DFT results

BeSnPAs (No. 9), neutral phosphorus vacancy defect (VP), 32-atom cell by HSE -> calculated largest gap near EF 0.643 eV, calculated E_LUMO − E_HOMO 0.000 eV
Y₂C₃N₆ (No. 12) by GGA-PBEsol -> calculated largest gap near EF 2.361 eV, calculated E_LUMO − E_HOMO 2.361 eV
wolframite nickel tungstate, copper replacing nickel (CuNi), 1 in 4 by r²SCAN -> calculated largest gap near EF 1.077 eV, calculated E_LUMO − E_HOMO 0.000 eV; vs experimental value: undoped NiWO4 (wolframite, P2/c): band gap 2.97 eV
Zr₆CoCl₁₅ (No. 229), neutral chlorine vacancy defect (VCl) (site 1 of 2), 44-atom cell by r²SCAN -> calculated largest gap near EF 1.256 eV, calculated E_LUMO − E_HOMO 0.000 eV
rhombohedral antimony telluride (No. 166) by r²SCAN0 -> calculated largest gap near EF 1.218 eV, calculated E_LUMO − E_HOMO 1.218 eV; vs experimental value: band gap 0.3 eV (tetradymite, 298 K)
GaAl4Sb5 (I-4) by HSE -> calculated largest gap near EF 1.683 eV, calculated E_LUMO − E_HOMO 1.683 eV; vs experimental value: Al0.8Ga0.2Sb (alloy, F-43m): band gap 1.49 eV (300 K, cast ingot, p-type 8.6e17 to 2.8e18 cm-3, optical)
CaGa₄O₇ (No. 15), carbon replacing oxygen (CO) (site 2 of 4), 7.14% C by GW (G₀W₀@r²SCAN) -> calculated largest gap near EF 4.146 eV, calculated E_LUMO − E_HOMO 4.146 eV
Cd₃Zn₄Te₇ (No. 160), neutral tellurium vacancy defect (VTe) (site 6 of 7), 42-atom cell by HSE -> calculated largest gap near EF 1.674 eV, calculated E_LUMO − E_HOMO 1.674 eV
Rb₂SiS₃ (No. 12), tin replacing silicon (SnSi), 1 in 6 by HSE -> calculated largest gap near EF 3.611 eV, calculated E_LUMO − E_HOMO 3.611 eV
silica (No. 229), neutral oxygen vacancy defect (VO) (site 1 of 2), 24-atom cell by GGA-PBEsol -> calculated largest gap near EF 5.045 eV, calculated E_LUMO − E_HOMO 5.045 eV; vs experimental value: undoped SiO2 (amorphous, fused silica): band gap 8.9 eV
Bi₂Te₂S (No. 2), tin replacing bismuth (SnBi) (3-fold site), 1 in 12 by HSE (remark: doubtful: this method may have relaxed the cell to another structure than the given one) -> calculated largest gap near EF 0.563 eV; vs experimental value: undoped Bi2Te2S (R-3m): band gap 0.22 eV (polycrystal, from the Seebeck coefficient against temperature)
CdO (P63mc), neutral O vacancy (site 1 of 2), 32-atom cell by r²SCAN+D3(BJ) -> calculated largest gap near EF 0.604 eV, calculated E_LUMO − E_HOMO 0.604 eV; vs experimental value: undoped CdO (Fm-3m): optical gap 2.5 eV (direct)
CuBS2 (I-42d) by r²SCANh -> calculated largest gap near EF 2.603 eV, calculated E_LUMO − E_HOMO 2.603 eV; vs experimental value: optical gap 3.61 eV (at an unstated temperature, by diffuse reflectance, on a powder)
ordered In₀.₇₅Al₀.₂₅N (No. 25), lead replacing indium (PbIn) (site 2 of 2), 1 in 12 by r²SCAN+rVV10 -> calculated largest gap near EF 0.660 eV, calculated E_LUMO − E_HOMO 0.000 eV
tungsten trioxide (No. 113) by HSE -> calculated largest gap near EF 2.496 eV, calculated E_LUMO − E_HOMO 2.496 eV; vs experimental value: WO3 (monoclinic, P21/c): band gap 2.8 eV
β-Y2Si2O7 (C2/m), Cu substituting for Si, 1 in 6 by HSE -> calculated largest gap near EF 4.130 eV, calculated E_LUMO − E_HOMO 1.996 eV, net spin magnetic moment per cell 3 μB, maximum spin magnetic moment on a single atom 1.177 μB
In2Ga2PAs3 (Fmm2), neutral In vacancy, 32-atom cell by HSE -> calculated largest gap near EF 0.666 eV, calculated E_LUMO − E_HOMO 0.000 eV
wolframite-type ScNbO4 (P2/c), Ag substituting for Nb, 1 in 4 by LC-ωPBE (remark: doubtful) -> calculated largest gap near EF 7.328 eV; vs experimental value: undoped ScNbO4 (monoclinic wolframite-type, P2/c): band gap 4.8 eV (powder, UV-vis diffuse reflectance)
ordered Cd₀.₁₂₅Zn₀.₈₇₅Se₀.₂₅Te₀.₇₅ (No. 25), neutral selenium vacancy defect (VSe) (site 2 of 2), 32-atom cell by HSE -> calculated largest gap near EF 2.139 eV, calculated E_LUMO − E_HOMO 2.139 eV
ordered Sr₁.₂₅Ca₀.₇₅Si (No. 6), lanthanum replacing strontium (LaSr) (site 3 of 5), 1 in 10 by HSE -> calculated largest gap near EF 0.650 eV, calculated E_LUMO − E_HOMO 0.000 eV
Ge2As2Te5 (P-3m1), Cd substituting for Ge, 25% Cd by HSE -> calculated largest gap near EF 0.536 eV, calculated E_LUMO − E_HOMO 0.536 eV
Cs2PdHgBr6 (I4/mmm), Cl substituting for Br (next to 1 Pd), 1 in 24 by PBE0 -> calculated largest gap near EF 3.257 eV, calculated E_LUMO − E_HOMO 3.257 eV
palladium selenite, atomically thin sheet by HSE (remark: doubtful: it relaxed to a cell whose proportions differ from the given one's by over 8%) -> calculated largest gap near EF 2.723 eV, calculated E_LUMO − E_HOMO 2.723 eV
CaPb4S5 (I4/m), Ga substituting for Pb, 1 in 12 by HSE -> calculated largest gap near EF 0.881 eV, calculated E_LUMO − E_HOMO 0.000 eV